Simulation summary

LDA run on MoNbCN (R3m) finished: calculated bandgap energy = 0.00 eV
HSE06@PBE run on ordered AlAs0.5Sb0.5 (R3m), sheared by +4.5% between the [1-100] and [0001] axes finished: calculated bandgap energy = 0.93 eV
PBE run on ScInBi2O6 (R3), sheared by +6.75% between the [0001] and [11-20] axes finished: calculated bandgap energy = 2.90 eV
WC run on ZnO, +3% (0001) biaxial strain finished: calculated bandgap energy = 0.93 eV; vs experiment: unstrained ZnO (wurtzite, P63mc): band gap = 3.2 eV
HSE06@PBE run on ordered K0.5Li0.5TaO3 (R32) finished: calculated bandgap energy = 4.36 eV
LDA run on Co3PdSi8 (C2/m) finished: calculated bandgap energy = 0.00 eV
PBEsol run on Ni2MnGa (Fm-3m) finished: calculated bandgap energy = 0.00 eV; vs experiment: Ni2MnGa (phase not stated): band gap = 0 eV (metallic, no gap)
GFN1-xTB (tight binding) run on PbSi3C4 (P3m1) finished: calculated bandgap energy = 1.53 eV
PBEsol+D3(BJ) run on alpha-LiGaO2 (R-3m), +2.4% uniaxial strain along [11-20] finished: calculated bandgap energy = 3.72 eV; vs experiment: unstrained LiGaO2 (orthorhombic, Pna21): band gap = 5.6 eV
LDA run on h-BN, +2% biaxial strain in (0001), no Poisson relaxation finished: calculated bandgap energy = 3.19 eV; vs experiment: unstrained BN (hexagonal, P63/mmc): band gap = 6.4 eV (approximate)
LDA run on MoCo2 (Fd-3m), uniaxial strain ∥ [001]: +1.5% finished: calculated bandgap energy = 0.00 eV
HSE06+D3(BJ) run on In2AlPAs2 (I-4m2) finished: calculated bandgap energy = 1.25 eV
HSEsol run on In3Al2P5 (Imm2) finished: calculated bandgap energy = 2.22 eV; vs experiment: In3Al2P5 (alloy, P63mc): band gap = 2.23 eV (nanostructure, 300 K, photoluminescence)
r2SCAN run on ordered CdS0.25Se0.25Te0.5 (P3m1), uniaxial strain ∥ [0001]: -2% finished: calculated bandgap energy = 0.70 eV
HSE06@PBE run on KZn2BO3Cl2 (R32) finished: calculated bandgap energy = 5.72 eV; vs experiment: optical gap = 6.39 eV (UV absorption)
r2SCAN run on rutile-type FeF2, uniaxial strain ∥ [001]: +1% finished: calculated bandgap energy = 1.25 eV
WC run on ordered Ba0.5Sr0.5TiO3 (Amm2), -4.5% strain along the [001] axis, no transverse cell relaxation finished: calculated bandgap energy = 1.64 eV; vs experiment: Ba0.5Sr0.5TiO3 (alloy, Pm-3m): optical gap = 3.2 eV (film, spin-coated at 8000 rpm on Si, annealed at 850 C, Tauc plot from reflectance)
HSE06 run on AgTlSe (Pnma) finished: calculated bandgap energy = 1.17 eV
AM05 run on TaSiC2 (P3m1), +0.5% (0001) biaxial strain finished: calculated bandgap energy = 0.00 eV
GW (G0W0 from PBE) run on B1 LiCl finished: calculated bandgap energy = 9.11 eV; vs experiment: optical gap = 8.6 eV (lowest absorption peak)
WC run on InSb, uniaxial strain ∥ [111]: -0.8% finished: calculated bandgap energy = 0.00 eV; vs experiment: unstrained InSb (F-43m): band gap = 0.17 eV (298 K, direct)
r2SCAN run on LaY3O6 (R3) finished: calculated bandgap energy = 4.82 eV
PBE run on ordered W0.5Mo0.5Co3 (P-6m2), pressurized to 2.5 GPa finished: calculated bandgap energy = 0.00 eV
HSE06@PBE run on trigonal LiNbO3, +2.4% biaxial strain in (11-20), no Poisson relaxation finished: calculated bandgap energy = 5.39 eV; vs experiment: unstrained LiNbO3 (R3c): optical gap = 3.8 eV (single crystal, approximate, absorption edge at 330 nm)
RPBE run on ordered Si0.5Ge0.5 (P-3m1) finished: calculated bandgap energy = 0.00 eV; vs experiment: Si0.5Ge0.5 (alloy, amorphous): optical gap = 1.43 eV (film, hydrogenated a-Si,Ge:H, about 50 at.% Ge, magnetron sputtered, Tauc plot)
PBEsol run on LaAgSTe (P21/c) finished: calculated bandgap energy = 0.63 eV
PBE run on Sn3N4 (P31c) finished: calculated bandgap energy = 0.35 eV; vs experiment: Sn3N4 (γ, spinel, Fd-3m): band gap = 1.55 eV
PBEsol run on YLuAl4C4 (P4/m) finished: calculated bandgap energy = 0.00 eV
PBEsol run on InAl5N5Sb (P3m1), -2% (0001) biaxial strain finished: calculated bandgap energy = 0.00 eV
r2SCAN run on TaWO4 (P-421m), +3% uniaxial strain along [100] finished: calculated bandgap energy = 0.00 eV
HSE06 run on tausonite (SrTiO3), +2% biaxial strain in (001), no Poisson relaxation finished: calculated bandgap energy = 3.21 eV; vs experiment: unstrained SrTiO3 (perovskite, Pm-3m): band gap = 3.3 eV
RPBE run on ordered Ta1.5Nb0.5O5 (Cm), -0.75% (100) biaxial strain finished: calculated bandgap energy = 2.05 eV